MS2 run on Al2Nb3Ti3C4 (space group P-3m1), +3% isotropic strain within the (10-10) plane finished: DOS near EF (about ±0.4 eV) = 0.323 states/eV per atom
PET-OMat-S (machine-learned potential) run on SrRuO3 (SRO) (space group I4/mcm), -1.5% isotropic strain within the (001) plane finished: volume per atom = 12.2 Å^3/atom; vs lab value: unstrained SrRuO3 (Pnma): volume 12.08 Å³/atom (diffraction)
GFN1-xTB (tight binding) run on SnGe4Si (space group P3m1), under biaxial strain of -2.25% in the (11-20) plane, other dimensions fixed finished: lowest ω_opt(Γ) (< 0 if imaginary) = 26.77 cm⁻¹
DFT (LDA) run on CuSe (copper(II) selenide), two-dimensional (2D) nanosheet, using the FeSe cell parameters (remark: without LO-TO splitting) finished: maximum zone-center phonon frequency (no LO-TO splitting) = 235 cm⁻¹
LDA+U run on FeRuBi2O6 (space group R3) finished: magnetic moment = 0.52 Bohr magnetons per atom
TPSS run on SnCdSTe (space group R3m) finished: electron effective mass = 0.18 m_0
EAM (force field) run on Ag5Au3 (space group Pm), +1% axial strain in the [100] direction finished: energy relative to the unstrained structure = 0.361 meV/atom, σ (uniaxial, tension positive) = 0.680 GPa
DFT-PBE run on Pt3VTe8 (space group P2/m) finished: DOS near EF (about ±0.4 eV) = 0.474 states/eV per atom, spin polarization P close to the Fermi level = 32.52 %, max. atomic spin moment ms = 1.765 μB
DFT-PBEsol run on CsCl-type cobalt monosilicide, using the CoAl cell parameters finished: DOS near EF (about ±0.2 eV) = 0.856 states/eV per atom, Fermi-surface average of vF = 2.551 10⁵ m/s, spin polarization P close to the Fermi level = -55.97 %, max. atomic spin moment ms = 0.608 μB
PBE+D3(BJ) run on WS3 (tungsten trisulfide) (space group P-421m), at a pressure of 2 GPa finished: volume change = -12.66 %
PET-MAD-S 1.6 (machine-learned potential) run on ordered Mo0.25W0.75 (space group Fm-3m), +2% isotropic strain within the (001) plane finished: energy relative to the unstrained structure = 16.10 meV/atom, direction-averaged in-plane stress σip (positive for tension) = 7.976 GPa
DFT-PBEsol run on HfMgK2O4 (space group C2/m) finished: computed minimum direct energy gap = 3.784 eV